Calculated properties

1. 1T-RhTe<sub>2</sub> (P-3m1, no. 164), +1.2% biaxial strain in the (0001) plane: PBE+rVV10L near-Fermi-level density of states (DOS, window half-width ≈ 0.2 eV) 0.565 states/eV per atom, Fermi-surface average of v<sub>F</sub> 6.155 10⁵ m/s, strain-induced change in total energy 2.603 meV atom⁻¹, average of the two in-plane principal stresses (tension taken as positive) 1.429 GPa
2. Pb2FeTaO6 (P4/mmm), +1% biaxial strain in the (100) plane: PBE near-Fermi-level density of states (DOS, window half-width ≈ 0.2 eV) 0.260 states/eV per atom, spin polarization P close to the Fermi level -54.08 %, maximum atom-resolved spin moment 3.556 μB, strain-induced change in total energy 1.962 meV atom⁻¹, average of the two in-plane principal stresses (tension taken as positive) 2.628 GPa [expt.: unstrained Pb2FeTaO6 (alloy, R3m): ordered moment 3.08 μB (for Fe, 10 K, neutron powder diffraction)]